DFT results

Formula	Space group	System	experimental value	Functional	Remark	Result
monoclinic Si₄CGe₃	Pm	S(C) (site 2 of 2), 1 in 4	-	DFT (r2SCAN)	doubtful	cell spin magnetic moment 0.402 μB; maximum atom-resolved spin moment 0.044 μB
orthorhombic hafnium(IV) silicate (HfSiO₄)	Cmmm	Sb(Si), 1 in 4	-	DFT-PBE	doubtful: it includes the strain energy of another functional's geometry	substitutional energy 3.52 eV
SiGe	R-3m	neutral Ge-on-Si antisite, 64-atom cell, Ge-rich	-	DFT (r2SCAN)	doubtful: it includes the strain energy of another functional's geometry	formation energy 0.04 eV
Hf2CN	P-3m1	neutral N vacancy, 36-atom cell	-	DFT (r2SCAN)	-	mean density of states in a window of roughly ±0.4 eV centred on EF 0.280 states/eV per atom
trigonal Cd₂MgSeTe₂	P3m1	-	-	PET-OMAD-S (machine-learned potential)	-	bulk modulus B0 41 GPa
hexagonal diplatinum silicide (Pt₂Si)	P-62m	(10-10) facet, 11.2 Å film	Pt2Si (I4/mmm): work function = 5.6 eV (approximate mid-value of reported values)	DFT (r2SCAN)	-	vacuum work function 5.12 eV
tetragonal WAlBi	I4mm	Bi(W)⁰, 27-atom cell	-	DFT-PBE	-	mean density of states in a window of roughly ±0.4 eV centred on EF 0.384 states/eV per atom
monoclinic W₂MoSi₆	C2/m	(001) facet, 13.4 Å film	-	DFT-PBE	-	vacuum work function 4.03 eV
monoclinic Ga2S3	Cc	(010) surface, 13.1 Å film	-	PET-OMat-S (machine-learned potential)	-	E_surf 0.40 J/m2
CoCu	-	(11-20) film, about 7 Å thick, with Ni for the outermost Co	-	DFT-PBEsol	-	mean density of states in a window of roughly ±0.2 eV centred on EF 1.024 states/eV per atom; DOS spin polarization near EF -70.12 %; maximum atom-resolved spin moment 1.673 μB
monoclinic K₄Na₄AsPCl₂	Pm	Se(Cl) (site 2 of 2), 1 in 4	-	PET-OMAD-S (machine-learned potential)	-	substitutional energy 0.71 eV
L12 HfAl3	Pm-3m	(111) surface, 11.7 Å film	-	DFT-PBE	doubtful: it includes the strain energy of another functional's geometry	E_surf 0.94 J/m2
tetragonal InAlN₂	I-42d	Al(In)⁰, 32-atom cell	-	DFT (r2SCAN)	-	mean outward relaxation of the nearest neighbours around the defect -0.194 Å; displacement d_max of the most displaced host atom 0.196 Å
rock-salt VC	Fm-3m	Ti substituting for V, 6.25% Ti	-	DFT (LDA)	-	mean density of states in a window of roughly ±0.4 eV centred on EF 0.513 states/eV per atom
Pb2SnSe3	I4/mmm	(100) surface, 6.4 Å film	Pb2SnSe3 (alloy, Fm-3m): band gap = 0.1 eV (film, doped, 2 K, infrared Landau-level magneto-spectroscopy)	optB86b-vdW	-	calculated band-gap energy 0.00 eV
cubic Ti₈Mn₄Be₃Os	Pm-3m	Ti(Mn)⁰ (site 2 of 2), 32-atom cell	-	DFT (r2SCAN)	-	mean density of states in a window of roughly ±0.4 eV centred on EF 0.616 states/eV per atom; DOS spin polarization near EF -2.10 %; cell spin magnetic moment 5.518 μB; maximum atom-resolved spin moment 1.371 μB
rhombohedral ScSbSeTe₂	R3m	-	-	vdW-DF-C09	-	calculated minimum direct energy gap 0.379 eV
orthorhombic Ta₂VC₃	Immm	(010) facet, 10.9 Å film	-	optB88-vdW	-	vacuum work function 4.11 eV
orthorhombic indium oxide fluoride (InOF)	Fddd	Sn(In), 1 in 8	-	DFT (r2SCAN)	-	calculated largest energy gap near the Fermi level 1.578 eV; calculated HOMO-LUMO energy gap ΔEHL 0.000 eV
monoclinic In₃Al₂GaS₃Se₃	Cm	-	-	r²SCAN+rVV10	doubtful: it includes the strain energy of another functional's geometry	E_mix (ref. InGaSSe and InAlSSe, both P3m1) -2.835 meV/atom
Sn3ZnO4	Pmm2	sheet, 2 layers	-	PBE+D3(BJ)	-	cleaving energy 0.45 J/m2
rhombohedral Ca₄In₄Sb₃As	R3m	-	-	DFT-PBEsol	-	average electron effective mass 0.72 m₀
orthorhombic WMo₃Se₈	Pmm2	Se(Mo)⁰ (site 1 of 3), 24-atom cell	-	hybrid DFT (HSE06)	doubtful	cell spin magnetic moment 0.500 μB; maximum atom-resolved spin moment 0.562 μB
cadmium silicon diphosphide (CdSiP₂)	-	(11-20) film, about 8 Å thick (on the ordered crystal's own axes), with As for the outermost P	-	AM05	-	calculated band-gap energy 0.48 eV
trigonal lutetium scandium oxide (LuScO₃)	P3m1	Ti(Sc), 1 in 6	-	DFT (LDA)	-	substitutional energy 2.38 eV
CoNiGeSi	P4mm	(110) surface, 6.6 Å film	-	DFT-PBE	doubtful: it includes the strain energy of another functional's geometry	E_surf 0.90 J/m2
B1 indium mononitride	-	(001) facet, 7.0 Å film	-	DFT-PBEsol	-	E_surf 0.94 J/m2
Ca6MnN5	P63/mcm	-	-	DFT-PBE	-	maximum atom-resolved spin moment 1.806 μB
orthorhombic CsTlP₂S₆	Imm2	(100) facet, 14.2 Å film	-	DFT-PBEsol	-	average nearest-neighbor distance 2.288 Å; vertical distance between the film's topmost and bottommost nuclei 13.65 Å; minimum nearest-neighbour distance 1.966 Å
GeSiCSn	P-4m2	-	-	DFT-PBE	doubtful	mean density of states in a window of roughly ±0.4 eV centred on EF 0.214 states/eV per atom
orthorhombic yttrium monoaluminate (YAlO₃)	Imma	Cd(Y), 1 in 8	-	DFT-PBE	doubtful: it includes the strain energy of another functional's geometry	substitutional energy 8.13 eV
tetragonal NaLiGa₂Te₄	I-4	(100) facet, 10.1 Å film	-	DFT-PBEsol	-	conduction band minimum below the vacuum level 3.71 eV